Calculated properties

compound & symmetry & case & theory & remark & result & experiment \\
\hline
TiWS2Te2 & P-6m2 & -1% [11-20] uniaxial strain & r2SCAN+rVV10 & - & lowest zone-center optical phonon frequency (negative if imaginary) 27.13 cm⁻¹ & - \\
Mo3GeSi2 & P4/mmm & - & r2SCAN & - & c-axis resistivity scaling figure of merit (ρ_0λ) 6.752 10⁻¹⁶ Ω m² & - \\
Ti6AlGaC2 & Fm-3m & - & LDA & - & calculated VBM–CBM gap 0.00 eV & - \\
Mg4AsPN6 & Cm & - & r2SCAN & - & average distance between P and its 4 nearest neighbours 1.662 angstrom; average distance between As and its 4 nearest neighbours 1.794 angstrom & - \\
Pb2MgSnTe4 & P2/m & - & PET-OMAD-S (machine-learned potential) & - & E_f -0.45 eV per atom & - \\
ZrPbO4 & I-4m2 & - & PBEsol & - & volume 15.2 Å^3/atom & - \\
Mg2PdAg & Fm-3m & - & BEEF-vdW & - & volume 17.7 Å^3/atom & - \\
B7N5P2 & I-4m2 & - & TASK & doubtful & harmonic average of the effective mass of holes over crystal directions 0.371 mₑ & - \\
HP-clinoenstatite MgSiO3 & - & biaxially strained by -2.25% in the (001) plane, cell otherwise fixed & SCAN0 & - & calculated minimum vertical band gap 8.186 eV & unstrained MgSiO3 (enstatite, Pbca): band gap = 8.8 eV (300 K, normal-incidence specular reflectance) \\
SrLi4P2 & R-3m & - & PBEsol & without LO-TO splitting & top zone-centre optical mode 457 cm⁻¹ & - \\
SrCa3Hg2Ge2 & P-4m2 & - & SCAN & - & volume 26.0 Å^3/atom & - \\
PbHg2ZnS4 & I-42m & - & r2SCAN & - & E_f -0.45 eV per atom & - \\
Zn6Se5S & P31m & - & r2SCAN+D3(BJ) & - & ε_∞ (isotropic average) 6.144; directionally averaged long-wavelength refractive index 2.479; optical birefringence (extraordinary minus ordinary) 0.025 & - \\
Co2AgAl & P3m1 & +2% [1-100] uniaxial strain & SevenNet-l3i5 (machine-learned potential) & without LO-TO splitting & top zone-centre optical mode 306 cm⁻¹ & - \\
tetragonal scheelite BiVO4 & - & -1% [001] uniaxial strain & HSE06 & - & calculated VBM–CBM gap 3.26 eV & - \\
Bi2TeO6 & Ccce & - & LDA & doubtful: it includes the strain energy of another functional's geometry & E_f -1.42 eV per atom & - \\
Re2S2SeTe & P3m1 & - & r2SCAN+rVV10 & - & mean density of states in a window of roughly ±0.2 eV centred on E_F 0.684 states/eV per atom & - \\
PdCu4Bi & F-43m & same cell size and shape as PdCu4Sb & r2SCAN & - & lowest zone-center optical phonon frequency (negative if imaginary) 73.59 cm⁻¹ & - \\
A15 Zr3Sn & Pm-3n & - & r2SCAN & doubtful & bulk resistivity at room temperature 99.5 micro-ohm cm & - \\
MgAlInSe4 & Imma & - & r2SCAN+D3(BJ) & doubtful: it includes the strain energy of another functional's geometry & mixing enthalpy with respect to Fd-3m MgAl2Se4 and Fd-3m MgIn2Se4 14.26 meV atom⁻¹ & - \\
Mg2GeO4 & I-42d & - & AM05 & - & ε_∞ (isotropic average) 2.965; directionally averaged long-wavelength refractive index 1.722; optical birefringence (extraordinary minus ordinary) -0.009 & Mg2GeO4 (Fd-3m): refractive index = 1.769 (powder, at 589 nm, grain immersion in white light) \\
Be3Zn5S7Se & P3m1 & - & PBEsol & - & ε_s 8.6 & - \\
ScZrBi & I4/mmm & - & TM & - & mean density of states in a window of roughly ±0.2 eV centred on E_F 1.008 states/eV per atom & - \\
MoGe2 & Fddd & - & r2SCAN & - & crystal density 8.723 g/cm³; mean nearest-neighbour distance 2.573 angstrom; cell length a 4.785 angstrom; lattice parameter b 8.685 angstrom; lattice parameter c 8.839 angstrom; mean Mo-site bond distance (CN = 10) 2.753 angstrom & MoGe2 (β, MoSi2 type, I4/mmm): density = 8.91 g/cm³ (X-ray) \\
HfPd6Zn & P4/mmm & - & SevenNet-0 (machine-learned potential) & - & lowest zone-center optical phonon frequency (negative if imaginary) 76.84 cm⁻¹ & - \\
LiI & P-3m1 & -1% [1-100] uniaxial strain & rev-vdW-DF2 & - & volume 32.6 Å^3/atom & unstrained LiI (Fm-3m): volume = 27.00 Å³/atom (diffraction) \\
Hf2SSe2Te & P3m1 & - & rVV10 & - & elastic tensor component C33 41.25 GPa; elastic tensor component C44 7.50 GPa; ν_H 0.266 & - \\
Cu2ZnCdV2O8 & C2/m & - & PBEsol & doubtful & CBM effective mass 7.21 mₑ & - \\
RbAsCl3F & P1 & -4.5% biaxial strain in the (001) plane, other dimensions held & HSE06 & - & calculated VBM–CBM gap 4.53 eV & - \\
Rb4HClBr2 & P2/m & -3% uniaxial deformation along [001], cell otherwise fixed & r2SCAN & - & E_strained − E_unstrained 2.528 meV atom⁻¹; uniaxial normal stress (compression negative) -0.749 GPa & - \\
K2InScS4 & P-3m1 & - & r2SCAN0 & - & calculated minimum vertical band gap 4.226 eV & - \\
WSi3C4 & Amm2 & - & HSE12s & - & mean density of states in a window of roughly ±0.2 eV centred on E_F 0.143 states/eV per atom; G_VRH 133.7 GPa; Hill Young's modulus E_H 337.1 GPa; ν_H 0.260; longitudinal wave speed c_L in a polycrystal 8.300 km/s; S-wave velocity of the polycrystalline material 4.725 km/s & - \\